formula & space group & case & method & remark & result & measured \\
\hline
MgGaScSe2STe & P1 & on the lattice of MgGaAlSe2STe & revTPSS & - & calculated smallest valence-to-conduction band gap at the same k-point 1.944 eV & - \\
In3PAs2 & I-4m2 & - & PBE0 & - & calculated smallest valence-to-conduction band gap at the same k-point 1.013 eV & In3PAs2 (alloy, F-43m): band gap 0.7 eV (0 K, transmission edge and photoluminescence) \\
C3H9ClSn & P21/m & at 1 GPa & DD-r2SCANH & - & calculated smallest valence-to-conduction band gap at the same k-point 8.028 eV & - \\
CuScS2 (copper scandium sulfide) & P-4m2 & - & HSE06 hybrid DFT & - & calculated smallest valence-to-conduction band gap at the same k-point 3.102 eV; optical transition energy (median) 6.024 eV & CuScS2 (P3m1): smallest direct gap 2.3 eV (optical absorption) \\
PNO2F6 & C2/m & at 2 GPa & DD-PBE0 & - & calculated smallest valence-to-conduction band gap at the same k-point 9.791 eV & - \\
Fe4TiSi3 & P4/mmm & +2% biaxial strain in the (001) plane, other dimensions held & HSE06 hybrid DFT & - & calculated smallest valence-to-conduction band gap at the same k-point 1.048 eV & - \\
CaSnZn2O4 (calcium tin zinc oxide) & P2/m & - & PBEsol+D3(BJ) & - & calculated smallest valence-to-conduction band gap at the same k-point 0.907 eV & - \\
SnSi4C5 & P3m1 & - & GW (G0W0 from r2SCAN) & - & calculated smallest valence-to-conduction band gap at the same k-point 3.328 eV & - \\
Te2O3F2 & P-1 & +2.4% uniaxial strain along [100] & r2SCAN+D3(BJ) & - & calculated smallest valence-to-conduction band gap at the same k-point 3.974 eV & - \\
PbZn4SSe4 & I-4m2 & - & GW (G0W0 from HSE06) & - & calculated smallest valence-to-conduction band gap at the same k-point 2.338 eV & - \\
Cd2Sn2SiO8 & C2/m & at 10 GPa & r2SCAN+rVV10 & doubtful: the cells may differ in a second way, such as a distortion that only some of them made, so their differences needn't come from the stated change & calculated smallest valence-to-conduction band gap at the same k-point 1.659 eV & - \\
La2NOCl & P3m1 & - & PBEsol+U & - & calculated smallest valence-to-conduction band gap at the same k-point 2.447 eV & - \\
SiZrTi2O8 & P422 & - & DFT (PBEsol) & - & calculated smallest valence-to-conduction band gap at the same k-point 1.050 eV & - \\
barium orthovanadate (Ba3V2O8) & R-3m & -1% biaxial strain in the (0001) plane & HSE06 hybrid DFT & - & calculated smallest valence-to-conduction band gap at the same k-point 5.651 eV; total energy per atom referenced to zero strain 1.449 meV/atom; mean in-plane stress σ∥ (positive = tensile) -1.254 GPa & unstrained Ba3V2O8 (R-3m): optical gap 3.57 eV (powder, diffuse reflectance edge) \\
K3RbCdP2 (potassium rubidium cadmium phosphide) & R3m & - & HSE06 hybrid DFT & - & calculated smallest valence-to-conduction band gap at the same k-point 1.529 eV & - \\
CoI3 (cobalt iodide) & C2/m & +1.6% uniaxial strain along [010], other dimensions held & HSE06 hybrid DFT & - & calculated smallest valence-to-conduction band gap at the same k-point 1.738 eV & - \\